Simulation summary

Hg₃Zn₂Se₂Te₃ (space group Cm, no. 8) / Stillinger-Weber (force field) / Hill shear modulus: 18.75 GPa / Hill-averaged Young's modulus: 50.26 GPa / Poisson's ratio (Voigt–Reuss–Hill average): 0.340 / v_L (polycrystal): 3.256 km s⁻¹ / shear sound speed (polycrystalline): 1.602 km s⁻¹ / Debye temperature Θ_D from the average sound velocity: 174.4 K
alpha-quartz GeO2 (space group P3221) / DFT (r2SCAN) / Hill shear modulus: 26.05 GPa / Hill-averaged Young's modulus: 65.23 GPa / elastic constant C11: 64.09 GPa / elastic constant C12: 25.93 GPa / elastic constant C13: 28.71 GPa / elastic constant C33: 113.6 GPa; vs measured: C11 64 GPa (single crystal, Brillouin scattering), C12 22 GPa (single crystal, Brillouin scattering), C13 32 GPa (single crystal, Brillouin scattering), C33 118.8 GPa (single crystal, Brillouin scattering); GeO2 (amorphous, glass): Young's modulus 43.3 GPa; GeO2 (tetragonal, P42/mnm): shear modulus 150 GPa
SrAgGa6 (space group P4/mmm) / PET-OMAD-S (machine-learned potential) / Hill shear modulus: 19.00 GPa / Hill-averaged Young's modulus: 51.29 GPa / elastic constant C11: 77.66 GPa / elastic constant C12: 45.08 GPa / elastic constant C13: 43.57 GPa / elastic constant C33: 95.30 GPa
Au8In (space group C2/m) / PET-MAD-S 1.6 (machine-learned potential) / Hill shear modulus: 17.68 GPa / Hill-averaged Young's modulus: 50.37 GPa / Poisson's ratio (Voigt–Reuss–Hill average): 0.424 / v_L (polycrystal): 2.801 km s⁻¹ / shear sound speed (polycrystalline): 1.016 km s⁻¹ / Debye temperature Θ_D from the average sound velocity: 130.6 K
ZnHg₂Te₃ (space group Cmc2₁, no. 36) / Stillinger-Weber (force field) / Hill shear modulus: 16.01 GPa / Hill-averaged Young's modulus: 42.98 GPa / max. Γ phonon freq. (computed cell): 261.4 cm-1 / ΔE_mix vs. P63mc ZnTe and P63mc HgTe: 3.548 meV per atom / Poisson's ratio (Voigt–Reuss–Hill average): 0.342 / v_L (polycrystal): 3.005 km s⁻¹
Pb₄SnTe₅ (space group I4/mmm, no. 139) / MACE-MPA-0 (machine-learned potential) / Hill shear modulus: 20.42 GPa / Hill-averaged Young's modulus: 52.01 GPa / elastic constant C11: 64.52 GPa / elastic constant C12: 39.37 GPa / elastic constant C13: 11.12 GPa / elastic constant C33: 91.77 GPa
RbCdInI₄Br₂ (space group C2, no. 5) / DFT (PBEsol) / Hill shear modulus: 4.02 GPa / Hill-averaged Young's modulus: 10.81 GPa / max. Γ phonon freq. (computed cell): 171.1 cm-1 / ΔE_mix vs. P312 RbCdInBr₆ and P312 RbCdInI₆: -0.891 meV per atom / Poisson's ratio (Voigt–Reuss–Hill average): 0.346 / v_L (polycrystal): 1.973 km s⁻¹
PbSb₂O₆ (space group P-31m, no. 162) / DFT (PBEsol) / Hill shear modulus: 45.91 GPa / Hill-averaged Young's modulus: 119.8 GPa / elastic constant C11: 227.4 GPa / elastic constant C12: 113.3 GPa / elastic constant C13: 60.19 GPa / elastic constant C33: 102.3 GPa
Cs3KAg2As2 (space group Pm) / MACE-MPA-0 (machine-learned potential) / Hill shear modulus: 6.73 GPa / Hill-averaged Young's modulus: 17.63 GPa / Poisson's ratio (Voigt–Reuss–Hill average): 0.310 / v_L (polycrystal): 2.312 km s⁻¹ / shear sound speed (polycrystalline): 1.212 km s⁻¹ / Debye temperature Θ_D from the average sound velocity: 121.8 K
Cu₂SiS₃ (space group Imm2, no. 44) / DFT (r2SCAN) / Hill shear modulus: 38.38 GPa / Hill-averaged Young's modulus: 100.7 GPa / Poisson's ratio (Voigt–Reuss–Hill average): 0.311 / v_L (polycrystal): 5.927 km s⁻¹ / shear sound speed (polycrystalline): 3.102 km s⁻¹ / Debye temperature Θ_D from the average sound velocity: 398.4 K
MgHgZnTe₃ (space group Cm, no. 8) / SevenNet-0 (machine-learned potential) / Hill shear modulus: 12.05 GPa / Hill-averaged Young's modulus: 32.63 GPa / Poisson's ratio (Voigt–Reuss–Hill average): 0.354 / v_L (polycrystal): 3.099 km s⁻¹ / shear sound speed (polycrystalline): 1.472 km s⁻¹ / Debye temperature Θ_D from the average sound velocity: 152.9 K
Ti₆AlCdP (space group P-62c, no. 190) / PET-OMat-S (machine-learned potential) / Hill shear modulus: 42.29 GPa / Hill-averaged Young's modulus: 112.8 GPa / max. Γ phonon freq. (computed cell): 431.2 cm-1 / ΔE_mix vs. P-62m Ti₆Cd₂P and P-62m Ti₆Al₂P: 17.31 meV per atom / Poisson's ratio (Voigt–Reuss–Hill average): 0.334 / v_L (polycrystal): 5.847 km s⁻¹